DFT results

trigonal Mo$_2$SnS$_6$ (P$\bar{3}$m1)
functional: r2SCAN+rVV10
DOS within ~0.2 eV of E$_F$: 0.272 states/eV per atom

trigonal NiPt$_3$O$_8$ (P$\bar{3}$m1), +2.25% biaxial strain in the (0001) plane
functional: r2SCAN+rVV10
cell volume per atom: 11.2 Å3/atom

tetragonal ZrIr$_2$Au (P4/mmm), +2% uniaxial strain along [001], other dimensions held
functional: GGA-PBEsol
DOS within ~0.2 eV of E$_F$: 0.779 states/eV per atom
average band velocity magnitude at E$_F$: 3.304 10⁵ m/s
energy relative to the unstrained structure: 6.739 meV/atom
σ$_{uniaxial}$ (tensile > 0): 6.993 GPa

tetragonal CoNi$_5$Ti (I4mm)
functional: r2SCAN meta-GGA
cell volume per atom: 11.3 Å3/atom

cubic La$_3$Li$_3$Bi$_4$ (I$\bar{4}$3d)
functional: HSE06 hybrid DFT
remark: doubtful: it includes the strain energy of another functional's geometry
heat of formation: -0.90 eV atom⁻¹

Sc2Sb2Se3Te3 (Pm), at 1 GPa
functional: r2SCAN+D3(BJ)
calculated band gap: 0.45 eV

C4H8N10S8 (P-1)
functional: r2SCAN+D3(BJ)
theoretical density: 1.857 g/cc
average nearest-neighbor distance ⟨d$_{NN}$⟩: 1.319 angstrom
cell parameter a: 6.386 angstrom
b-axis length: 7.794 angstrom
c lattice constant: 9.189 angstrom
avg. 1NN shell distance (S site): 1.673 angstrom

rhombohedral Ni$_2$CuIn$_4$ (R$\bar{3}$m)
functional: DFT-LDA
DOS within ~0.2 eV of E$_F$: 0.524 states/eV per atom

monoclinic Hf$_2$S$_3$ (C2/m)
functional: SevenNet-0 (machine-learned potential)
cell volume per atom: 19.8 Å3/atom

tetragonal W$_2$Mo$_5$ (I4/mmm)
functional: HSE06 hybrid DFT
heat of formation: 0.00 eV atom⁻¹

SrScAgTe3 (P21/m)
functional: WC
cell volume per atom: 28.6 Å3/atom

CuSnOS (P4/nmm)
functional: r2SCAN+rVV10
cell volume per atom: 19.7 Å3/atom

tetragonal CaCoSb$_2$ (P4/nmm), at 8 GPa
functional: LDA+SOC
DOS within ~0.2 eV of E$_F$: 0.617 states/eV per atom
maximum spin magnetic moment on a single atom: 0.457 μB
maximum on-site orbital magnetic moment (absolute value): 0.034 μB

trigonal Mn$_2$GeCl$_6$ (P$\bar{3}$1m)
functional: TASK
net magnetic moment μ: 1.11 μ_B/atom

rhombohedral GeSc$_2$Se$_2$Te$_2$ (R$\bar{3}$m)
functional: PET-OMAD-S (machine-learned potential)
C$_{11}$: 41.30 GPa
C$_{12}$: 26.44 GPa
C$_{13}$: 5.49 GPa
C$_{33}$: 20.92 GPa
C$_{44}$: -0.22 GPa

AuSbTe2 (Cmmm)
functional: WC
Debye temperature (elastic): 185.6 K

trigonal CaYZn$_2$Ga$_2$ (P$\bar{3}$m1)
functional: SevenNet-l3i5 (machine-learned potential)
remark: without LO-TO splitting
maximum zone-center phonon frequency (no LO-TO splitting): 195 cm-1

AuSbAs (P213), at 2 GPa
functional: r2SCAN meta-GGA
cell parameter a: 6.447 angstrom
theoretical density: 9.759 g/cc
average nearest-neighbor distance ⟨d$_{NN}$⟩: 2.636 angstrom
shortest center-to-vertex distance in the Au coordination polyhedron: 2.625 angstrom
longest Au bond length in the first coordination shell: 2.749 angstrom
volume change: -2.064 %

cubic MnPd$_2$Ga (Fm$\bar{3}$m)
functional: OFR2
cell volume per atom: 14.3 Å3/atom

trigonal BaEuIrZn$_6$ (P3m1), on the lattice of BaCaIrZn6
functional: GGA-PBEsol
net magnetic moment μ: 0.77 μ_B/atom

zinc-blende MgSe (F-43m), -3% biaxial strain in the (001) plane
functional: DSH
calculated direct gap E$_g$,dir: 4.509 eV
median optical transition energy: 8.199 eV
observed: unstrained MgSe (zinc blende, F-43m): band gap 4.05 eV (300 K)

Mn3Co2Ni7 (Pmmm), -2.25% uniaxial strain along [100], other dimensions held
functional: GGA-PBEsol
DOS within ~0.4 eV of E$_F$: 1.282 states/eV per atom
spin polarization P close to the Fermi level: 22.93 %
maximum spin magnetic moment on a single atom: 2.732 μB
energy relative to the unstrained structure: 4.787 meV/atom
σ$_{uniaxial}$ (tensile > 0): -6.752 GPa

tetragonal Y$_6$In$_2$CN (P4/mmm)
functional: GGA-PBEsol
DOS within ~0.2 eV of E$_F$: 0.326 states/eV per atom

orthorhombic caesium lead bromide (Pnma)
functional: SCAN
hole effective mass (harmonic mean over directions): 1.511 m_0
observed: hole mass 0.26 m_e (angle-resolved photoelectron spectroscopy)

hexagonal Mg$_2$ZnAl (P6$_3$/mmc)
functional: SevenNet-l3i5 (machine-learned potential)
cell volume per atom: 19.2 Å3/atom

triclinic MnWCr$_{10}$ (P$\bar{1}$)
functional: GGA-PBEsol
lowest ω$_{opt}$(Γ) (< 0 if imaginary): 144.9 cm-1

rosiaite-type lead metaantimonate, -1.5% biaxial strain in the (0001) plane
functional: LAK
cell volume per atom: 14.8 Å3/atom
observed: unstrained PbSb2O6 (P-31m): volume 14.54 Å³/atom (diffraction)

cubic GeSnO$_3$ (Pm$\bar{3}$m)
functional: r2SCAN meta-GGA
remark: doubtful: two programs disagree under PBEsol
optical constant n at 589 nm: 2.818

monoclinic WCo$_4$Rh$_4$ (Cm), +2% biaxial strain in the (100) plane, other dimensions held
functional: SevenNet-0 (machine-learned potential)
direction-averaged in-plane stress σ$_{ip}$ (positive for tension): 8.829 GPa

Pb4HgS4Te (I4/m)
functional: r2SCAN meta-GGA
cell parameter a: 9.581 angstrom
c lattice constant: 5.933 angstrom
theoretical density: 7.838 g/cc
average nearest-neighbor distance ⟨d$_{NN}$⟩: 2.903 angstrom

monoclinic Bi$_7$SbTe$_{12}$ (Pm)
functional: MN15-L
calculated band gap: 0.66 eV

Au2HgSiS2Se2 (Fmm2)
functional: r2SCAN+D3(BJ)
heat of formation: -0.21 eV atom⁻¹